{"compound": "tetragonal Gd₂CuO₄", "space_group": "I4/mmm", "method": "RPBE", "E_f [eV/atom]": -2.44}
{"compound": "C40 CrSi2", "space_group": "P6222", "method": "r²SCAN+D4", "a-axis lattice constant [Å]": 4.350, "unit cell dimension c [Å]": 6.295, "experiment": "a = 4.428, c = 6.368 Å (diffraction)"}
{"compound": "zincochromite (ZnCr₂O₄)", "method": "AM05", "elastic stiffness c33 [GPa]": 261, "elastic stiffness c44 [GPa]": 65.7, "elastic stiffness c66 [GPa]": 65.7}
{"compound": "hexagonal LaCu₂", "space_group": "P6/mmm", "method": "AM05", "E_f [eV/atom]": -0.15}
{"compound": "alpha-SnSe", "space_group": "Pnma", "method": "optB86b-vdW, Reuss's bound, as under hydrostatic pressure", "bulk elastic modulus [GPa]": 31, "experiment": "bulk modulus 31.1 GPa (alpha-SnSe, GeS type, orthorhombic Pnma, synchrotron powder XRD in DAC)"}
{"compound": "Ca2Mg5Si8O22(OH)2", "space_group": "C2/m", "method": "DFT-r2SCAN", "static dielectric constant": 6.5, "experiment": "static permittivity 8 (tremolite, 298 K)"}
{"compound": "tetragonal Cd₁₂Ge₁₇B₈O₅₈", "space_group": "P4̄", "method": "rVV10", "volume [Å^3/atom]": 11.6, "experiment": "volume 11.02 Å³/atom (293 K, diffraction)"}
{"compound": "1:2 ordered perovskite Ba₃MgTa₂O₉", "method": "DFT-HSE06", "a-axis lattice constant [Å]": 5.773, "unit cell dimension c [Å]": 7.095, "experiment": "a = 5.774, c = 7.095 Å (hexagonal perovskite, ceramic, 298 K)"}
{"compound": "L21 Ni₂VGa", "system": "using the r²SCAN-relaxed structure", "method": "RPA", "E_f [eV/atom]": -0.31}
{"compound": "orthorhombic RbCuZrS₃", "space_group": "Cmcm", "method": "DFT (LDA)", "a-axis lattice constant [Å]": 3.679, "lattice parameter b [Å]": 14.241, "unit cell dimension c [Å]": 9.610, "experiment": "a = 3.76 Å (single crystal, 293 K, single-crystal X-ray diffraction, on the paper's own axes)"}
{"compound": "trigonal FeBr₂", "space_group": "P3̄m1", "method": "optB86b-vdW", "a-axis lattice constant [Å]": 3.671, "unit cell dimension c [Å]": 6.189, "experiment": "a = 3.74 Å (CdI2 type)"}
{"compound": "ottemannite Sn2S3", "space_group": "Pnma", "method": "optB86b-vdW", "theoretical Eg (direct) [eV]": 0.57}
{"compound": "Ca(OH)2", "space_group": "P-3m1", "method": "optB86b-vdW", "remark": "without LO-TO splitting", "highest optical phonon frequency at Γ [1/cm]": 3630, "experiment": "highest zone-centre phonon 3645 cm⁻¹ (brucite type, powder, infrared spectroscopy)"}
{"compound": "3R-AgGaO₂", "method": "BEEF-vdW", "a-axis lattice constant [Å]": 3.055, "unit cell dimension c [Å]": 18.940, "experiment": "a = 2.991, c = 18.555 Å (3-layer polytype, powder XRD)"}
{"compound": "hexagonal CuSe", "system": "using the r²SCAN-relaxed structure", "method": "DFT-HSE06", "theoretical energy band gap [eV]": 0.00}
{"compound": "rock-salt LiBr", "space_group": "Fm3̄m", "method": "r²SCAN+rVV10", "remark": "without LO-TO splitting", "highest optical phonon frequency at Γ [1/cm]": 176, "experiment": "LiBr (Fm-3m): highest zone-centre phonon 170 cm⁻¹ (film, far-infrared transmission)"}
{"compound": "rhombohedral Tl₃AsSe₃", "space_group": "R3m", "method": "MS2", "volume [Å^3/atom]": 28.7, "experiment": "volume 28.50 Å³/atom (diffraction)"}
{"compound": "monoclinic KB₃O₅", "space_group": "P2₁/c", "method": "r²SCAN+rVV10", "theoretical Eg (direct) [eV]": 5.83}
{"compound": "tetragonal Rh₂VSn", "space_group": "I4/mmm", "method": "vdW-DF-cx", "E_f [eV/atom]": -0.42}
{"compound": "triclinic Fe₂B₂O₅", "space_group": "P1̄", "method": "revTPSS", "volume [Å^3/atom]": 10.0}
{"compound": "chalcopyrite ZnGeP₂", "space_group": "I4̄2d", "method": "optB86b-vdW", "effective isotropic shear modulus μ [GPa]": 49.4, "Young's modulus (isotropic average) [GPa]": 122, "polycrystalline Poisson's ratio ν": 0.239, "elastic stiffness c11 [GPa]": 124, "elastic stiffness c12 [GPa]": 54.8, "elastic stiffness c13 [GPa]": 56.2}
{"compound": "alpha-NiS", "method": "BEEF-vdW", "remark": "in its own antiferromagnetic order", "net magnetic moment μ [μB/atom]": 0.00}
{"compound": "monoclinic K₃CdB₅O₁₀", "space_group": "P2₁/c", "system": "using the r²SCAN-relaxed structure", "method": "HISS", "theoretical energy band gap [eV]": 6.60}
{"compound": "triclinic K₂B₄O₇", "space_group": "P1̄", "method": "vdW-DF3-opt2", "volume [Å^3/atom]": 11.8, "experiment": "volume 11.92 Å³/atom (diffraction)"}